Cr4SbP7 [P1], at 5 GPa / r²SCAN / distance from antimony to the furthest atom in its first coordination sphere 2.664 Å / change in cell volume -2.920 %
O3 Sn1 Zr1 [#38], biaxially strained by +0.5% in the (010) plane / HSE06 / distance from oxygen to the furthest atom in its first coordination sphere 2.265 Å / ε_zz (z normal to the (010) plane) -0.377 %
F1 H1 La2 Te2 [#187] / r²SCAN / Hill-averaged shear modulus G_H 41.97 GPa / Young's modulus (Voigt–Reuss–Hill average) 104.4 GPa / elastic tensor component C11 126.5 GPa / elastic tensor component C12 48.33 GPa / elastic tensor component C13 37.58 GPa
Pd7 Zr2 [#12] / r²SCAN (remark: doubtful: it includes the strain energy of another functional's geometry) / ΔE_f -0.58 eV atom⁻¹
Au1 Co2 Sn4 [#166] / r²SCAN / ΔE_f -0.01 eV atom⁻¹
H6 Ra1 Sn1 [#148] / PBEsol / theoretical bandgap energy 1.32 eV
GeF4 [C2/c] / rVV10 / average volume per atom 14.3 Å^3/atom; vs observed: GeF4 (I-43m): volume = 16.50 Å³/atom (diffraction)
Pt3Si [C2/m], -2% biaxial strain in the (100) plane / HSE06 / average volume per atom 14.5 Å^3/atom
CaScCuS3 [Cmcm] / MACE-MPA-0 (machine-learned potential) / ΔE_f -1.58 eV atom⁻¹
Ba2MnN3 [P-1] / BEEF-vdW / highest spin moment of any atom 0.766 μB
Ni5Co2Ag4 [Cm] / HSE06 / theoretical bandgap energy 0.00 eV
In5 La1 Y4 [#123] / PBEsol / DOS within ~0.2 eV of E_F 0.514 states/eV per atom